Simulation summary

Crystal; Space group; System; Method; Remark; Result; observed
Mo2 S1 Se3; -; nanosheet, +0.75% in-plane biaxial strain; rSCAN; doubtful; hole mass (harmonic mean over directions) 3.465 m_e; -
Hf2 Se8 Sn1 Zr1; I-42m; -; MACE-MPA-0+D3(BJ) (machine-learned potential); -; formation energy -0.9 eV per atom; -
N3 Ti2 Zr1; P-3m1; P-3m1 atomic arrangement with 17% mixed pairs; vdW-DF-cx; -; volume 10 Å³ per atom; -
MoIr; R-3m; -; PBE; -; "density of states within about 0.2 eV of the Fermi level 0.829 states/eV per atom; mean Fermi velocity 6.229 10⁵ m/s; Drude plasma energy (mean over directions) 8.190 eV; Drude plasma energy (in the basal plane) 8.623 eV; Drude plasma energy (along c) 7.245 eV; resistivity times mean free path, ρλ (mean over directions) 5.447 10⁻¹⁶ Ω m²"; -
La1 O7 Sc1 Si2; C2; -3% (001) biaxial strain, out-of-plane dimension fixed; PBE; -; "hole mass (harmonic mean over directions) 1.562 m_e; mean in-plane stress, positive in tension -10.14 GPa"; -
Co1 F7 Mn1 Na2; Imma; -; PBE+U; -; volume 13 Å³ per atom; -
Mn6SnGeC2; P4/mmm; -; PBE; -; "density of states within about 0.2 eV of the Fermi level 0.732 states/eV per atom; spin polarisation near the Fermi level -38.75 %; largest spin moment on one atom 1.232 μB"; -
Al2 Mn2 Pb1 Si1; P4mm; -; LDA; -; magnetic moment 0.5 μB per atom; -
As1 In2 P1; R3m; -; GFN1-xTB (tight binding); -; volume 27 Å³ per atom; -
Ag1 Ta1; P4/nmm; strained +4.5% in shear between [110] and [001]; optB88-vdW; -; "density of states within about 0.2 eV of the Fermi level 0.801 states/eV per atom; mean Fermi velocity 4.143 10⁵ m/s; energy relative to the unstrained cell 9.278 meV/atom; shear stress 3.572 GPa"; -
Al4 Co2 Pt1; Cm; -; LDA; -; magnetic moment 0.0 μB per atom; -
In3 Mg1; Cmmm; -; SevenNet-0 (machine-learned potential); "doubtful: it relaxed to a cell whose proportions differ from the given one's by over 8%; without LO-TO splitting"; highest zone-center phonon 157 cm⁻¹; -
Ti2SiPb; P-6m2; on the lattice of Ti2SiGe; r2SCAN; -; "density of states within about 0.2 eV of the Fermi level 0.544 states/eV per atom; mean Fermi velocity 3.303 10⁵ m/s"; -
cubic CsO4Cl; F-43m; under uniaxial strain of +1% in the [110] direction, other dimensions fixed; MACE-MPA-0+D3(BJ) (machine-learned potential); -; "energy relative to the unstrained cell 0.143 meV/atom; uniaxial stress, positive in tension 0.220 GPa"; -
wurtzite indium(III) antimonide; -; +2% (10-10) biaxial strain, out-of-plane dimension fixed; PBE; without LO-TO splitting; highest zone-center phonon 159 cm⁻¹; unstrained InSb (zinc blende, F-43m): highest zone-centre phonon = 180 cm⁻¹ (Raman spectroscopy)
Al1 Ga2 In1 P4; P-4m2; +1.5% strain applied along the [001] axis; PBEsol; -; mean transverse strain -0.490 %; -